Within HSE06, TiRuIrIn (F-43m) (remark: doubtful) is found to have a calculated band gap E_g of 0.30 eV.

Within rMS-RPBEl, Mg6IrRh2Cu3 (C2/m) (at 12 GPa) is found to have a calculated band gap E_g of 0.00 eV.

Within HSE06, Pb3CGe2 (I-4m2) is found to have a calculated band gap E_g of 0.00 eV.

TiIn (Pmma) was studied in LDA (VWN), where its calculated band gap E_g equals 0.00 eV.

Within HSE06, AgAlS2 (silver aluminum sulfide) (P3m1) is found to have a calculated band gap E_g of 2.87 eV. Measurements on AgAlS2 (chalcopyrite, I-42d) find a band gap of 3.13 eV.

VPbO2 (R-3m) (+1% uniaxial strain along [1-100]) was studied in HSE06, where its calculated band gap E_g equals 0.00 eV.

Within LDA, IrSF (P3m1) (under an applied pressure of 6 GPa) is found to have a calculated band gap E_g of 0.95 eV.

Fe6Ga2C (P4/mmm) was studied in PBEsol+SOC, where its calculated band gap E_g equals 0.00 eV.

KRbMg3GeP4 (P2) (uniaxial strain ∥ [001]: -2.4%) was studied in optB88-vdW, where its calculated band gap E_g equals 0.85 eV.

HfTi2NbN4 (Pmm2) was studied in r2SCAN+rVV10, where its calculated band gap E_g equals 0.00 eV.

Within GW (G₀W₀@PBEsol), rock-salt sodium bromide is found to have a calculated band gap E_g of 6.66 eV. Experiment gives it a band gap of 7.5 eV (NaCl structure).

Within r²SCAN, Sc2InAl2N5 (R-3m) is found to have a calculated band gap E_g of 1.29 eV.

Within MN15-L, AgIn2PSe2 (I-4m2) is found to have a calculated band gap E_g of 0.48 eV.

Within DD-RSH-CAM, MgAuO2 (C2/m) is found to have a calculated band gap E_g of 1.67 eV.

Within HSEsol, SrSO4 (strontium sulfate) (I41/amd) (constrained to the CaSO4 lattice) is found to have a calculated band gap E_g of 8.44 eV.

Within HSE06, HfCu2 (I4/mmm) is found to have a calculated band gap E_g of 0.00 eV.

Within HSE06, RbIn2TlSe4 (P-6m2) (+1% biaxial strain in the (10-10) plane) is found to have a calculated band gap E_g of 1.37 eV.

Within LDA, KSiH3 (potassium silanide) (P21/m) (constrained to the RbSiH3 lattice) is found to have a calculated band gap E_g of 1.88 eV.

Within r2SCAN0, ordered Al0.75In0.25As (P-43m) is found to have a calculated band gap E_g of 3.02 eV.

Within rVV10, ordered AlP0.5As0.5 (R-3m) (ε_biax = +0.8% in the (0001) plane) is found to have a calculated band gap E_g of 0.00 eV.

LaAl2LuO6 (P3m1) was studied in HSE06, where its calculated band gap E_g equals 3.99 eV.

Within HSE06, Sc4N2O3 (C2/m) is found to have a calculated band gap E_g of 3.14 eV.

Within HSE03, Hf4Se4TeS3 (P3m1) is found to have a calculated band gap E_g of 0.86 eV.

Within HSE06, Na2HgF5 (P4/mmm) is found to have a calculated band gap E_g of 0.00 eV.

Within HSE06, Be5Sc (P6/mmm) is found to have a calculated band gap E_g of 0.00 eV.

Within HSE06, AgBiOTe (Cmme) (under an applied pressure of 1.5 GPa) is found to have a calculated band gap E_g of 0.77 eV.

SrGaPO (P3m1) was studied in GW (G₀W₀@r2SCAN), where its calculated band gap E_g equals 2.96 eV.

WAlN2 (P3m1) was studied in HISS+SOC, where its calculated band gap E_g equals 0.00 eV.

Within HSEsol, MnCr2Te4 (P-1) (remark: doubtful) is found to have a calculated band gap E_g of 0.41 eV.

ordered PbSe0.5Te0.5 (P4/nmm) (ε_biax = +2.4% in the (001) plane) was studied in r2SCAN+rVV10, where its calculated band gap E_g equals 0.76 eV. Measurements on unstrained PbSe0.5Te0.5 (alloy, Fm-3m) find a band gap of 0.3 eV (300 K, optical gap).

Within HSE12s, TaWMoC3 (R3) is found to have a calculated band gap E_g of 0.00 eV.

Within HSE06, zinc-blende AlP (F-43m) is found to have a calculated band gap E_g of 2.34 eV. When it is measured, the band gap is 2.41 eV (adamantine, 300 K).